Calculated properties

compound, space group, theory, remark, calculated band gap Eg [eV], measured
Ta2Au2C, P-3m1, r²SCAN, -, 0.00, -
ordered Ge0.6875Si0.3125O2, Cmmm, evGW0, -, 5.87, -
Ti6IrSi, Pm-3, r²SCAN, -, 0.00, -
Ca2PbSnSi2O10, P21, HSE06, -, 3.23, -
Ba2CuHfPO3, P4/nmm, HSE06, -, 0.37, -
TlCuZn10S12, Cm, r²SCANh, -, 1.10, -
CaMg4O5, C2/m, HSE06, -, 6.08, -
La3Ga5HfO14, P321, HSE06, -, 5.58, -
Lu2Cu3O7, Pnnm, r²SCAN, -, 0.00, -
MgGa2Te2Se2, C2, HSE06, -, 2.39, -
BaIn4O7, Cmcm, r²SCAN, -, 1.38, -
rhombohedral samarium aluminate, -, r²SCAN, 4f levels left out, 5.22, -
Cu4Hf3S8, P4332, HSE06, -, 0.55, -
BaLaScZrO6, R3, HSE06, -, 5.67, -
Mo3Ga2C, P4132, r²SCAN, -, 0.00, -
rhombohedral gallium fluoride, -, HSE06, -, 7.85, band gap 9.8 eV
Ba3Ir, P63/mcm, r²SCAN+D3, -, 0.00, -
NaBi7Cu7RuO8Se8, Pm, HSEsol, -, 0.89, -
zinc tellurite (ZnTeO3), Pnma, DD-r²SCANH with spin-orbit coupling, -, 5.04, -
CdSb2O6, P312, r²SCAN, -, 1.99, "CdSb2O6 (P-31m): optical gap 3.48 eV (at an unstated temperature, from a diffuse-reflectance Tauc plot, on a powder)"
GaHfO3, P-31m, HSE06, -, 3.81, -
Cu2Au5In, I4/mmm, r²SCAN, -, 0.00, -
Cd2O(CO3), Pnma, HSE06, -, 3.29, -
Rb3Gd2ScO6, C2/m, HSE06, -, 4.90, -
beta-lithium nitride, P63/mmc, r²SCAN, -, 1.80, Li3N (P6/mmm): band gap 2.2 eV (300 K)
sodium aluminate (NaAlO2), Pnma, DD-RSH-CAM, -, 8.05, -
Cs(H2S)(SeH), Cm, an optimally tuned hybrid with spin-orbit coupling, -, 5.79, -
BaAg2SnS4, I222, r²SCAN+rVV10, -, 0.71, "band gap 1.77 eV (orthorhombic, single crystal)"
Ce6RuTe2, P-62m, r²SCAN+rVV10, -, 0.00, -
Ba20AgW6ReO42, R-3, r²SCANh, -, 2.66, -
ordered In0.25Ga0.75Te, Pm, HSE06, -, 1.54, -
PbZn6Ga8Se20, I-4, HSE06, -, 1.29, -